Band gap: calculated and measured

hcp Mg (P63/mmc)
- expt.: 0 eV (hex, a metal, no gap)
- calculated, LDA (VWN): 0.00 eV
- calculated, DFT-PBEsol: 0.00 eV
- calculated, TPSS: 0.00 eV
- calculated, DFT (r2SCAN): 0.00 eV
- calculated, DFT (LDA): 0.00 eV

BaGa2Sb2 (Pnma)
- expt.: 0.35 eV (orthorhombic, approximate)
- calculated, hybrid DFT (HSE06): 0.43 eV
- calculated, r2SCAN+rVV10: 0.24 eV

NH4MnAs3S6 (R3)
- expt.: 2.08 eV (optical absorption edge)
- calculated, hybrid DFT (HSE06): 2.97 eV
- calculated, DFT-PBEsol: 0.84 eV
- calculated, TASK: 2.81 eV
- calculated, PBEsol+DMFT: 2.59 eV
- calculated, DFT (r2SCAN): 1.97 eV

HgIn2Se4 (I-4)
- expt.: 1.45 eV
- expt.: 1.58 eV (experimental column of Table 2)
- calculated, DFT-PBE: 0.63 eV
- calculated, DFT (r2SCAN): 1.04 eV
- calculated, DFT (LDA): 0.40 eV
- calculated, an optimally tuned hybrid with spin-orbit coupling, on the r2SCAN+rVV10 structure: 1.53 eV
- calculated, optB86b-vdW: 0.47 eV

C5H6IN3O2 (P212121)
- expt.: 2.53 eV (optical gap, UV-Vis transmission cutoff)
- calculated, HSE06+D3(BJ): 2.55 eV
- calculated, DFT (LDA): 1.28 eV
- calculated, vdW-DF3-opt1: 1.41 eV
- calculated, r2SCAN+D3(BJ): 1.69 eV
- calculated, rVV10: 1.26 eV

UCo2Zn20 (Fd-3m)
- expt.: 0 eV (a metal, no gap)
- calculated, DFT (r2SCAN): 0.00 eV

CsCl-type ScRh
- expt.: 0 eV (CsCl type, a metal, no gap)
- calculated, HISS: 0.00 eV
- calculated, hybrid DFT (HSE06): 0.00 eV
- calculated, DFT (LDA): 0.00 eV
- calculated, DFT-PBE: 0.00 eV
- calculated, DFT (r2SCAN): 0.00 eV

CeIr5 (P6/mmm)
- expt.: 0 eV (a metal, no gap)
- calculated, LAK: 0.00 eV
- calculated, DFT-PBE: 0.00 eV
- calculated, DFT-PBEsol: 0.00 eV
- calculated, DFT (r2SCAN): 0.00 eV
- calculated, DFT (LDA): 0.00 eV

cubic MoC (Fm-3m)
- expt.: 0 eV (NaCl type, a metal, no gap)
- calculated, DFT (LDA): 0.00 eV
- calculated, MS-B86bl: 0.00 eV
- calculated, hybrid DFT (HSE06): 0.00 eV
- calculated, DFT (r2SCAN): 0.00 eV
- calculated, DFT-PBEsol: 0.00 eV

RbZn4As3 (P4/mmm)
- expt.: 0.58 eV (polycrystal, Arrhenius fit of intrinsic resistivity above 595 K)
- calculated, DFT-PBE: 0.00 eV
- calculated, DFT (r2SCAN): 0.30 eV
- calculated, hybrid DFT (HSE06): 0.69 eV
- calculated, PBE0: 1.24 eV
- calculated, DFT-PBEsol: 0.00 eV

YPd2B2C (I4/mmm)
- expt.: 0 eV (a metal, no gap)
- calculated, DFT (LDA): 0.00 eV
- calculated, DFT (r2SCAN): 0.00 eV
- calculated, DFT-PBE: 0.00 eV
- calculated, DFT-PBEsol: 0.00 eV
- calculated, hybrid DFT (HSE06): 0.00 eV

CrB-type ScSi (Cmcm)
- expt.: 0 eV (metallic, no gap)
- calculated, hybrid DFT (HSE06): 0.00 eV
- calculated, DFT (LDA): 0.00 eV
- calculated, DFT-PBEsol: 0.00 eV
- calculated, DFT (r2SCAN): 0.00 eV
- calculated, DFT-PBE: 0.00 eV

K3Li2Nb5O15 (P4bm)
- expt.: 3.2 eV (298 K)
- calculated, DFT (r2SCAN): 3.19 eV
- calculated, hybrid DFT (HSE06): 4.16 eV

Ce2SiS5 (P21/c)
- expt.: 2.34 eV (monoclinic)
- calculated, DFT (r2SCAN): 0.49 eV
- calculated, hybrid DFT (HSE06): 3.20 eV

thiospinel CuTi2S4
- expt.: 0 eV (spinel, metallic, no gap)
- calculated, DFT-PBEsol: 0.00 eV
- calculated, DFT (LDA): 0.00 eV

A15 Nb3Sn (Pm-3n)
- expt.: 0 eV (A15, a metal, no gap)
- calculated, hybrid DFT (HSE06): 0.00 eV
- calculated, AM05: 0.00 eV
- calculated, DFT (LDA): 0.00 eV
- calculated, DFT (r2SCAN): 0.00 eV
- calculated, DFT-PBEsol: 0.00 eV